Computed values

Compound  Symmetry  Case  Theory  Remark  Highest phonon wavenumber at q = 0 (without LO–TO splitting) [cm⁻¹]  measured
marcasite-type ruthenium diarsenide  Pnnm, orthorhombic  uniaxially strained by +1.5% along [010]  DFT (r2SCAN)  without LO-TO splitting  297  -
tetragonal tungsten digermanide  I4/mmm, tetragonal  at a pressure of 1.5 GPa  DFT-PBE  without LO-TO splitting  264  -
HfO2  P42/nmc  at 12 GPa  DFT (LDA)  without LO-TO splitting  731  HfO2 (P21/c) at ambient pressure: highest zone-centre phonon 773 cm⁻¹ (Raman scattering)
BaBrI  F-43m  at 8 GPa  MACE-MPA-0+D3(BJ) (machine-learned potential)  without LO-TO splitting  133  -
tetragonal BaSr<sub>2</sub>PAs  P4mm, tetragonal  -  PET-OMat-S+D3(BJ) (machine-learned potential)  without LO-TO splitting  261  -
orthorhombic TaInB<sub>4</sub>  Pmmm, orthorhombic  -  MACE-MPA-0 (machine-learned potential)  without LO-TO splitting  780  -
zinc-blende iron(II) oxide  -  -  DFT-PBE  not the ground state; without LO-TO splitting  330  FeO (rock salt, Fm-3m): highest zone-centre phonon 320 cm⁻¹ (inelastic neutron scattering)
TiAl2  Cmmm  -  PET-OMAD-S (machine-learned potential)  without LO-TO splitting  346  -
trigonal In<sub>3</sub>GaSe<sub>2</sub>S<sub>2</sub>  P3m1, trigonal  -2% equibiaxial strain in (0001)  PBE+D3(BJ)  without LO-TO splitting  297  -
tin monosulfide  -  2D slab  DFT (LDA)  without LO-TO splitting  298  -
rhombohedral YAlN<sub>2</sub>  R-3m, rhombohedral  -  PET-OMAD-S (machine-learned potential)  without LO-TO splitting  639  -
Heusler ZnCo<sub>2</sub>Ge  -  -  DFT (r2SCAN)  without LO-TO splitting  249  -
cubic zirconium nitride  -  -  PBE+D2  without LO-TO splitting  475  -
RhPtCo3Al10  Pm  -  MACE-MPA-0 (machine-learned potential)  without LO-TO splitting  389  -
orthorhombic V<sub>2</sub>TaMoO<sub>8</sub>  Cmmm, orthorhombic  -  SevenNet-0 (machine-learned potential)  without LO-TO splitting  673  -
cubic AuCu<sub>2</sub>Ti  F-43m, cubic  -  SevenNet-0 (machine-learned potential)  without LO-TO splitting  168  -